Calculations on TiCu (R-3m) (in the unit cell of TiAl) with GGA-PBEsol yield a density of states within about 0.2 eV of the Fermi level of 1.555 states/eV per atom.
In the lab, Sr2CoTeO6 (P21/c) shows an ordered moment of 2.25 μB (for Co, 4 K, neutron powder diffraction). With GGA-PBEsol, we obtain for Sr2CoTeO6 (I4/m) a density of states within about 0.2 eV of the Fermi level of 0.587 states/eV per atom, a spin polarisation near the Fermi level of -99.82 % and a largest spin moment on one atom of 2.504 μB.
Calculations on Li2AuSb (F-43m) (ε_[111] = +1.6%, uniaxial) with r²SCAN yield a density of states within about 0.2 eV of the Fermi level of 0.054 states/eV per atom, an energy relative to the unstrained cell of 1.521 meV/atom and a uniaxial stress, positive in tension of 1.816 GPa.
With GGA-PBEsol, we obtain for La2AuAgAl6 (P4mm) (+2% [010] uniaxial strain, lateral dimensions fixed) a density of states within about 0.2 eV of the Fermi level of 0.265 states/eV per atom, an energy relative to the unstrained cell of 3.588 meV/atom and a uniaxial stress, positive in tension of 2.792 GPa.
Calculations on AgBSe2 (Cm) (at p = 5 GPa) with PBE+D3 yield a density of states within about 0.2 eV of the Fermi level of 0.353 states/eV per atom and a mean Fermi velocity of 4.040 10⁵ m/s.
With GGA-PBE, we obtain for MnFe2Co (P3m1) a density of states within about 0.2 eV of the Fermi level of 1.326 states/eV per atom and a mean Fermi velocity of 2.785 10⁵ m/s.
Calculations on lithium monoboride (P63/mmc) (+2.25% shear, axes [0001] and [1-100]) with GGA-PBEsol yield a density of states within about 0.2 eV of the Fermi level of 0.141 states/eV per atom, an energy relative to the unstrained cell of 0.130 meV/atom and a shear stress of 0.172 GPa.
With DFT-LDA, we obtain for YMoSe3 (P3m1) a density of states within about 0.2 eV of the Fermi level of 0.890 states/eV per atom, a spin polarisation near the Fermi level of -0.95 % and a largest spin moment on one atom of 0.093 μB.
With GGA-PBEsol, we obtain for Ru2PdNiSi4 (Pm) (remark: doubtful) a density of states within about 0.2 eV of the Fermi level of 0.211 states/eV per atom.
Calculations on HfTiGe2 (P21/m) (in the unit cell of HfTiSi2) with GGA-PBE yield a density of states within about 0.2 eV of the Fermi level of 0.249 states/eV per atom.
Calculations on CuFeSe2 (P3m1) with GGA-PBE yield a density of states within about 0.2 eV of the Fermi level of 1.049 states/eV per atom, a mean Fermi velocity of 1.933 10⁵ m/s, a spin polarisation near the Fermi level of -36.14 % and a largest spin moment on one atom of 3.168 μB.
Calculations on CuSn3O4 (P4mm) with PBE+D3(BJ) (remark: not the ground state) yield a density of states within about 0.2 eV of the Fermi level of 0.220 states/eV per atom, a spin polarisation near the Fermi level of -0.08 % and a largest spin moment on one atom of 0.449 μB.
With GGA-PBEsol, we obtain for In2Sb2PAs3 (Pmm2) (remark: doubtful) a density of states within about 0.2 eV of the Fermi level of 0.323 states/eV per atom.
With r²SCAN, we obtain for auricupride (AuCu3) a density of states within about 0.2 eV of the Fermi level of 0.279 states/eV per atom and a mean Fermi velocity of 8.798 10⁵ m/s.
Calculations on Sr2FeTaO6 (P4/mmm) (ε_[100] = +1.5%, uniaxial) with SCAN yield a density of states within about 0.2 eV of the Fermi level of 0.138 states/eV per atom, a spin polarisation near the Fermi level of -65.02 % and a largest spin moment on one atom of 4.007 μB.
With GGA-PBEsol, we obtain for Hg2Zn2As2BrCl (P3m1) (in the unit cell of Hg2Zn2P2BrCl) a density of states within about 0.2 eV of the Fermi level of 0.141 states/eV per atom.
Calculations on InNbSe2Te2 (P-6m2) with rev-vdW-DF2 yield a density of states within about 0.2 eV of the Fermi level of 1.141 states/eV per atom.
With LAK, we obtain for Pt4SiGe3 (Pm) (+3% (001) biaxial strain, out-of-plane dimension fixed) a density of states within about 0.2 eV of the Fermi level of 0.248 states/eV per atom.
With optB88-vdW, we obtain for HfZrCN (P3m1) (+2.4% [1-100] uniaxial strain, lateral dimensions fixed) a density of states within about 0.2 eV of the Fermi level of 0.324 states/eV per atom, a mean Fermi velocity of 5.001 10⁵ m/s, an energy relative to the unstrained cell of 9.847 meV/atom and a uniaxial stress, positive in tension of 10.48 GPa.
With revPBE, we obtain for HfNbO4 (P-4m2) (at p = 10 GPa) a density of states within about 0.2 eV of the Fermi level of 0.654 states/eV per atom.
Calculations on B2 YRh with GGA-PBEsol (remark: doubtful) yield a density of states within about 0.2 eV of the Fermi level of 0.522 states/eV per atom and a mean Fermi velocity of 4.915 10⁵ m/s.
With GGA-PBE, we obtain for an isolated sheet of niobium(IV) sulfide a density of states within about 0.2 eV of the Fermi level of 0.888 states/eV per atom and a mean in-plane Young's modulus of the sheet of 88.37 N/m.
With GGA-PBE, we obtain for L10 ZnPt (P4/mmm) (on the lattice of FePt) a density of states within about 0.2 eV of the Fermi level of 0.261 states/eV per atom, a mean Fermi velocity of 11.30 10⁵ m/s, a Drude plasma energy (mean over directions) of 7.987 eV, a Drude plasma energy (in the basal plane) of 7.449 eV, a Drude plasma energy (along c) of 8.967 eV and a resistivity times mean free path, ρλ (mean over directions) of 8.931 10⁻¹⁶ Ω m².
Calculations on Ga2NP (R3m) with GGA-PBE yield a density of states within about 0.2 eV of the Fermi level of 0.077 states/eV per atom.
With WC, we obtain for CoNiSi (F-43m) a density of states within about 0.2 eV of the Fermi level of 1.451 states/eV per atom, a mean Fermi velocity of 2.092 10⁵ m/s, a spin polarisation near the Fermi level of -58.82 % and a largest spin moment on one atom of 0.961 μB.
With r²SCAN, we obtain for Co2IrSi6 (Immm) a density of states within about 0.2 eV of the Fermi level of 0.310 states/eV per atom.
With GGA-PBE, we obtain for CsCl-type AlNi (+3% (111) biaxial strain) a density of states within about 0.2 eV of the Fermi level of 0.441 states/eV per atom, a mean Fermi velocity of 7.051 10⁵ m/s, an energy relative to the unstrained cell of 22.27 meV/atom and a mean in-plane stress, positive in tension of 9.459 GPa.
Calculations on Fe6ZnSi (P2/m) with GGA-PBE yield a density of states within about 0.2 eV of the Fermi level of 0.631 states/eV per atom, a spin polarisation near the Fermi level of -3.86 % and a largest spin moment on one atom of 2.484 μB.
In experiments on unstrained CaMnBi2 (P4/nmm), the ordered moment is 3.68 μB (single crystal, for Mn, 50 K, single-crystal neutron diffraction). Calculations on CaMnBi2 (P4/nmm) (+3% shear, axes [110] and [001]) with r²SCAN (remark: not the ground state) yield a density of states within about 0.2 eV of the Fermi level of 0.531 states/eV per atom, a spin polarisation near the Fermi level of -25.28 % and a largest spin moment on one atom of 4.136 μB.
With GGA-PBE, we obtain for an isolated sheet of HfPtSe3Te (under an in-plane biaxial strain of -0.8%) (remark: doubtful) a density of states within about 0.2 eV of the Fermi level of 0.173 states/eV per atom.
Calculations on Cu2F3 (R-3c) (in the unit cell of Ag2F3) with r²SCAN yield a density of states within about 0.2 eV of the Fermi level of 0.986 states/eV per atom, a spin polarisation near the Fermi level of -100 % and a largest spin moment on one atom of 0.429 μB.
With rSCAN, we obtain for HfMoSe3Te (P3m1) a density of states within about 0.2 eV of the Fermi level of 0.285 states/eV per atom.